compound; space group; case; observed; theory; remark; result
TiNbN2; P4/mmm; -; -; r²SCAN; -; density of states within about 0.2 eV of the Fermi level 0.469 states/eV per atom
4H-silicon carbide; -; (0001) in-plane biaxial strain of +1.5%; -; Vashishta (force field); -; "energy relative to the unstrained cell 6.286 meV/atom; mean in-plane stress, positive in tension 6.332 GPa"
SiSn; P6_3mc, hexagonal; -; -; optB88-vdW; -; lowest optical phonon at the zone centre (negative if imaginary) 38.80 cm⁻¹
GeScInSe4; I-4m2, tetragonal; (001) in-plane biaxial strain of +2%; -; PET-MAD-S 1.6 (machine-learned potential); -; volume 25.0 Å³/atom
Ta2LuScO8; P2, monoclinic; -; -; r²SCAN; doubtful: it includes the strain energy of another functional's geometry; formation energy -3.56 eV/atom
ZrTiPTe2; -; freestanding sheet; -; GGA-PBEsol; -; "lattice constant a 3.681 Å; mean distance to the nearest neighbour 2.636 Å; height between the outermost atoms 6.456 Å; shortest distance from Ti to its first shell of neighbours 2.473 Å; longest distance from Ti to its first shell of neighbours 2.774 Å"
Zn3Mn; R-3m, rhombohedral; -; -; PET-OMat-S (machine-learned potential); not the ground state; formation energy 0.07 eV/atom
AlBiO2Te; I4mm, tetragonal; -; -; r²SCAN; -; volume 18.7 Å³/atom
Ti2ZrPb3O9; Pmm2, orthorhombic; -; -; HSEsol; -; calculated band gap 3.34 eV
Al2InAs2Sb; Imm2, orthorhombic; uniaxially strained by -3% along [001]; -; r²SCAN; -; calculated smallest direct gap 0.971 eV
γ-CuBr; F-43m; -; electron mass 0.25 m_e (cubic (Td), single crystal); rSCAN; -; electron effective mass 0.18 m_e
hafnium diselenide; -; freestanding sheet; -; PET-OMAD-S (machine-learned potential); without LO-TO splitting; highest zone-center phonon 219 cm-1
ReMo2TiS8; P-6m2, hexagonal; -; -; LDA; -; density of states within about 0.4 eV of the Fermi level 0.314 states/eV per atom
BiSbS3; -; freestanding sheet; -; HSE06@PBE; -; ionization potential 6.17 eV
olivine LMP; -; uniaxially strained by -1.5% along [001]; unstrained LiMnPO4 (olivine, Pnma): ordered moment 4.29 μB (for Mn); r²SCAN; not the ground state; largest spin moment on one atom 4.573 μB
Ti3V2Si3; P63/mcm; -2% biaxial strain in the (10-10) plane; -; GGA-PBE; -; density of states within about 0.4 eV of the Fermi level 0.643 states/eV per atom
Hg2SSe; P3m1, trigonal; -; -; HSE03; -; calculated band gap 0.00 eV
Al3GaO6; R3, rhombohedral; (0001) in-plane biaxial strain of +0.75%; -; LDA; -; volume 8.7 Å³/atom
MoReS4; P-6m2; -; -; rVV10; -; volume 18.5 Å³/atom
MoW2N3; P-6m2, hexagonal; -; -; AM05; -; calculated band gap 0.00 eV
AlBN2; P-4m2, tetragonal; [100], [001] shear strain component = +3.6%; -; GGA-PBEsol; -; "lowest optical phonon at the zone centre (negative if imaginary) 423.0 cm⁻¹; mean electronic relative permittivity 4.870"
Ag4SeTe; Pc, monoclinic; pressure: 1 GPa; -; GGA-PBEsol; doubtful: the gap is so narrow that the bands may be crossed or inverted; calculated smallest direct gap 0.268 eV
AgCu2Al; Imm2; -; -; PET-MAD-S 1.6 (machine-learned potential); -; lowest optical phonon at the zone centre (negative if imaginary) 72.53 cm⁻¹
3R-WSe2; R3m; at 2 GPa; WSe2 (2H, P63/mmc) at ambient pressure: band gap 1.3 eV (time-resolved ARPES); r2SCAN+rVV10; -; calculated band gap 0.87 eV